First-principles data

## Be11C4N2 (space group C2/m)
r2SCAN+rVV10 results
E_compound − E_competing phases: 48 meV atom⁻¹

## KCuO (space group I4/mmm)
GGA-PBE results
calculated smallest direct gap: 1.31 eV

## CaMn2Cu3P3 (space group Amm2)
r²SCAN results
ρ: 5.42 g/cc
cohesive energy: 3.89 eV per atom

## MgMnF5 (space group P-1)
r2SCAN+U results
largest atomic magnetic moment: 3.26 μ_B
saturation magnetisation μ_0M_s: 0.00 T
E(lowest non-FM order) − E(FM): -10 meV per magnetic atom

## NaRu3P3 (space group I4/mmm)
r2SCAN+rVV10 results
magnetization M: 0.00 Bohr magnetons per atom

## Be2(SO4)F2 (space group C2)
r2SCAN, of the electrons alone results
refractive index: 1.497
birefringence: 0.027

## Ag2AuTl2In4 (space group I4/mmm)
r²SCAN results
ΔH_f: -0.08 eV per atom

## BaZnOTe (space group Cmcm)
HSE results
average volume per atom: 23.7 A^3/atom

## TlAg3Te2 (space group Pm)
GGA-PBE results
average volume per atom: 30.3 A^3/atom

## KOH·2H2O (space group P4mm), compare: mixture
RPBE against the same mixture results
RPBE formation energy with respect to the mixture of competing phases: 3 meV atom⁻¹

## CsPdSn (space group I-42m)
r²SCAN results
ρ: 5.76 g/cc
cohesive energy: 2.95 eV per atom

## CoTaO4 (space group I4_1md)
r2SCAN+U results
ΔH_f: -2.30 eV per atom

## PbSbO2I (space group Cmcm)
DD-RSH-CAM with spin-orbit coupling results
calculated energy gap: 2.62 eV
expt.: PbSbO2I (alloy, I4/mmm): band gap = 2.48 eV (UV/Vis diffuse reflectance)

## Ba3Mo2O5I2 (space group I4/mmm)
HSE results
calculated energy gap: 2.01 eV

## cesium magnesium bromide (space group Pm-3m)
HSE results
calculated smallest direct gap: 4.22 eV

## Ca3Ir4Sn4 (space group I-43m)
r²SCAN results
average volume per atom: 23.3 A^3/atom

## NaEuAu2 (space group Amm2)
r²SCAN results
average volume per atom: 25.6 A^3/atom

## MoSBr (space group F-43m)
rev-vdW-DF2 results
ρ: 5.62 g/cc

## ferric oxide (space group C2/m)
r2SCAN+U results
ρ: 4.83 g/cc
E_compound − E_competing phases: 66 meV atom⁻¹
expt.: Fe2O3 (haematite, R-3c): density = 5.3 g/cm³ (specific gravity)

## Sr2SiS4 (space group P21)
r²SCAN results
ΔH_f: -1.78 eV per atom

## sodium manganese trifluoride (space group I4/mcm)
r2SCAN+U results
magnetization M: 0.00 Bohr magnetons per atom

## AcTiO3 (space group R-3c)
r²SCAN results
ρ: 8.31 g/cc
E_compound − E_competing phases: -28 meV atom⁻¹
cohesive energy: 6.86 eV per atom
DOS(E_F): 0.31 per eV per atom

## BaAc2P2 (space group P4/nmm)
GGA-PBE results
magnetization M: 0.00 Bohr magnetons per atom

## Mn2Al3 (space group P4_132)
r²SCAN results
ΔH_f: -0.20 eV per atom
expt.: Mn2Al3 (phase not stated): formation enthalpy = -15.3 kcal/mol (298 K)

## CsRbHgCl4 (space group Ama2)
HSE results
calculated smallest direct gap: 4.44 eV

## La2TeI2 (space group R-3m)
r2SCAN+D3 results
ρ: 5.65 g/cc
E_compound − E_competing phases: -13 meV atom⁻¹
DOS(E_F): 0.50 per eV per atom

## Ni3Si2P2 (space group C2/m)
GGA-PBE results
average volume per atom: 13.0 A^3/atom

## NbTeBr3 (space group P2/c)
r2SCAN+rVV10 results
ρ: 5.13 g/cc
E_compound − E_competing phases: -6 meV atom⁻¹
cohesive energy: 3.65 eV per atom

## CsInSe2 (space group I-42d)
r2SCANh results
average volume per atom: 36.2 A^3/atom

## Na5AuSb2 (space group P63/mmc), no spin
r²SCAN results
ΔH_f: -0.55 eV per atom

## MnPtO4 (space group I4_1md)
r²SCAN results
largest atomic magnetic moment: 2.40 μ_B
saturation magnetisation μ_0M_s: 0.00 T
E(lowest non-FM order) − E(FM): -31 meV per magnetic atom

## Rb2SnSb2Se6 (space group P-3)
r2SCAN+rVV10 results
average volume per atom: 31.9 A^3/atom